Task: estimate the PBEsol result for chalcopyrite-type CuPN2.
Answer: CBM effective mass 0.42 m₀

Task: estimate the r2SCAN result for HfW2N3 in P21/m.
Answer: elastic Debye temperature θD 477.2 K

Q: What does HSE06+D3(BJ) give for orthorhombic fluorotribromomethane in Pnma, No. 62 (P = 6 GPa) (remark: doubtful)?
A: The directionally averaged hole effective mass (harmonic mean) is 1.400 m₀.

Q: What does SevenNet-l3i5 (machine-learned potential) give for orthorhombic VMoNi8 in Pmmm, No. 47?
A: The formation energy from the elements is -0.1 eV atom⁻¹.

Task: estimate the MACE-MPA-0 (machine-learned potential) result for tetragonal Ta3Co4Al in P4/mmm, No. 123.
Answer: Hill shear modulus 71.60 GPa, Hill-averaged Young's modulus 194.0 GPa, single-crystal elastic constant C11 305.9 GPa, single-crystal elastic constant C12 156.2 GPa, single-crystal elastic constant C13 188.9 GPa and single-crystal elastic constant C33 332.7 GPa

Q: What does CAM-B3LYP give for monoclinic C12H8AuN5O3 in C2, No. 5?
A: The theoretical band gap is 6.0 eV.

Task: estimate the vdW-DF-C09 result for Rh4CuZnGa2 in P4/mmm (P4/mmm order with 33% unlike pairs) (remark: doubtful: it includes the strain energy of another functional's geometry).
Answer: total energy minus that of the P4/mmm configuration in which 100% of pairs are unlike 27.64 meV/atom

Q: What does PBEsol give for HfZrC2 in P63/mmc?
A: The V/N is 12 Å³ per atom.

Q: What does HSE06 give for tetragonal Ag2LiSbTe4 in I-42m, No. 121?
A: The theoretical minimum direct band gap is 0.672 eV.

Q: What does PET-MAD-S 1.6 (machine-learned potential) give for rhombohedral In2Al3P5 in R3m, No. 160 ((0001)-plane biaxial strain: +1%)?
A: The energy relative to the unstrained structure is 2.391 meV/atom and the direction-averaged in-plane stress σip (positive for tension) is 1.621 GPa.

Q: What does HSE06 give for tetragonal Co4Au in I4/m, No. 87 (FM state) (remark: doubtful: it includes the strain energy of another functional's geometry)?
A: The formation energy from the elements is 0.1 eV atom⁻¹.

Task: estimate the HSE06 result for CoNi2Sb8 in P-1.
Answer: formation energy from the elements 0.0 eV atom⁻¹

Q: What does r2SCAN give for AlIn in Pmmn (remark: doubtful: it includes the strain energy of another functional's geometry)?
A: The relative energy vs. Pmma ordering is -53.19 meV/atom.

Task: estimate the HSE06 result for rhombohedral CdSc2SnO6 in R3, No. 146 (lattice parameters set to MgSc2SnO6 values).
Answer: theoretical minimum direct band gap 4.662 eV and directionally averaged hole effective mass (harmonic mean) 1.666 m₀

Q: What does HSE06 give for Pb3CdSnTe5 in R3m (R3m order with 7% unlike pairs) (remark: doubtful: it includes the strain energy of another functional's geometry)?
A: The total energy minus that of the R3m configuration in which 29% of pairs are unlike is 5.100 meV/atom.

Task: estimate the PET-OMat-S (machine-learned potential) result for tetragonal Cr2NiIr5 in I4/mmm, No. 139 (remark: without LO-TO splitting).
Answer: highest optical phonon frequency at Γ 233 cm^-1

Q: What does vdW-DF-cx give for Ni3P2 in P-4m2 (remark: doubtful: it includes the strain energy of another functional's geometry)?
A: The formation energy from the elements is -0.4 eV atom⁻¹.

Task: estimate the HSE06 result for monoclinic MnFe5CoGe in P2/m, No. 10 (P2/m site ordering, fraction of unlike pairs = 29%).
Answer: theoretical band gap 0.0 eV

Task: estimate the SCAN+rVV10 result for cubic MnPd2In in Fm-3m, No. 225 (+3% (001) biaxial strain, out-of-plane dimension fixed).
Answer: electronic DOS in a window of about ±0.2 eV centered on the Fermi energy 0.420 states/eV per atom, mean Fermi velocity ⟨vF⟩ 8.389 10⁵ m/s, spin polarization near EF -16.29 % and largest on-site spin moment 4.208 Bohr magnetons
Measurements on unstrained MnPd2In (Fm-3m) find an ordered moment of 4.3 μB (for Mn, by neutron diffraction).

Task: estimate the PET-OMat-S (machine-learned potential) result for Mg4TiAg5 in P4/mmm (remark: doubtful: it relaxed to a cell whose proportions differ from the given one's by over 8%).
Answer: single-crystal elastic constant C44 49.78 GPa, polycrystalline Poisson's ratio ν (Hill average) 0.316, polycrystalline longitudinal elastic wave velocity vl 4.168 km s⁻¹, transverse sound velocity vt of the polycrystalline aggregate 2.164 km s⁻¹ and elastic Debye temperature θD 273.5 K

Task: estimate the vdW-DF2 result for monoclinic Hf3Zr2N4 in C2/m, No. 12 ((001)-plane biaxial strain: +2.4%).
Answer: electronic DOS in a window of about ±0.2 eV centered on the Fermi energy 0.439 states/eV per atom

Q: What does SevenNet-l3i5 (machine-learned potential) give for tetragonal Tl4S5Te in I4/m, No. 87 (remark: without LO-TO splitting)?
A: The highest optical phonon frequency at Γ is 200 cm^-1.

Q: What does TPSS give for tetragonal TaVP2O10 in P4mm, No. 99 (P = 4 GPa)?
A: The theoretical minimum direct band gap is 1.810 eV.

Q: What does PBEsol give for rutile-type tantalum(IV) oxide?
A: The V/N is 12 Å³ per atom.
Measurements on TaO2 (I41/a) find a volume of 11.31 Å³/atom (diffraction).

Q: What does PBEsol give for trigonal Ba3CaHf2Se8 in P-3m1, No. 164?
A: The directionally averaged hole effective mass (harmonic mean) is 0.652 m₀.

Q: What does PBEsol give for hexagonal PbCdSe2 in P6_3mc, No. 186 (uniaxial strain ∥ [11-20]: -1.5%)?
A: The directionally averaged hole effective mass (harmonic mean) is 1.071 m₀, the energy relative to the unstrained structure is 0.708 meV/atom and the uniaxial stress (tension positive) is -0.448 GPa.

Task: estimate the r2SCAN result for trigonal SbGa3P4 in P3m1, No. 156.
Answer: electronic DOS in a window of about ±0.2 eV centered on the Fermi energy 0.280 states/eV per atom

Task: estimate the EAM (force field) result for orthorhombic W5Ni in Cmmm, No. 65.
Answer: lowest zone-centre optic mode frequency (negative when imaginary) 103.4 cm^-1

Q: What does PBEsol give for trigonal RbLiGeF6 in P312, No. 149?
A: The theoretical minimum direct band gap is 6.252 eV.

Q: What does LAK give for cubic TiB12 in Fm-3m, No. 225 (lattice parameters set to HfB12 values)?
A: The theoretical band gap is 0.0 eV.

Q: What does rev-vdW-DF2 give for monoclinic Hf2Ti2SnS10 in C2/m, No. 12 ((100)-plane biaxial strain: +2.4%)?
A: The directionally averaged hole effective mass (harmonic mean) is 0.696 m₀, the energy relative to the unstrained structure is 6.485 meV/atom and the direction-averaged in-plane stress σip (positive for tension) is 2.083 GPa.

Q: What does EAM (force field) give for PtAu4Cu3 in Pmmm (remark: without LO-TO splitting)?
A: The highest optical phonon frequency at Γ is 190 cm^-1.